compound	space group	case	functional	remark	theoretical Eg [eV]	expt.
hexagonal PtSn	-	-	optB88-vdW	-	0.00	band gap 0 eV (B8_1, a metal, no gap)
ordered Mg0.5Cd0.5S	P3m1, #156	-1.5% uniaxial strain parallel to [0001]	GGA-PBEsol	-	1.94	-
hexagonal-diamond Ge	P63/mmc	at 3 GPa	WC	-	0.00	-
α-GeTe	R3m, #160	-	GGA-PBEsol	-	0.34	optical gap 0.5 eV
ordered In0.25Al0.75P	P-4m2, #115	-	HSE	-	2.25	-
half-Heusler CoNbSn	-	-	HSEsol	-	1.46	-
AlB2-type B2Ti	-	-3% isotropic strain within the (0001) plane	GGA-PBEsol	-	0.00	unstrained B2Ti (P6/mmm): band gap 0 eV (a metal, no gap)
B2GaN2P	P3m1, #156	at the lattice parameters of AlB2N2P	HSE03	-	1.21	-
wurtzite InN	P63mc, #186	ε_biax = +2.4% in the (0001) plane, all other strains zero	PBE0	doubtful: the step to a band edge, which was taken from another method's bands, may not hold here	1.18	unstrained InN (wurtzite, P63mc): band gap 0.7 eV (298 K, approximate)
gamma-CMo	-	-1.5% uniaxial strain parallel to [11-20]	DFT-LDA	-	0.00	unstrained CMo (phase not stated): band gap 0 eV (a metal, no gap)
AlCdGaS4	I-4, #82	-	HSEsol	-	3.53	-
Al4AsN3	P-43m, #215	-	LAK	-	0.00	-
α-alane (AlH3)	-	ε_biax = +2% in the (10-10) plane, all other strains zero	PBE0	-	4.09	unstrained AlH3 (R-3c): optical gap 3.72 eV (powder, UV-vis diffuse reflectance absorption edge)
GaIn2P3	I-4m2, #119	-	MS2	-	1.30	-
CaAl2Si2-type As2BaMg2	-	-	GLLB-SC	-	2.29	-
L12 AgPt3	Pm-3m, #221	-	PBE+SOC	-	0.00	-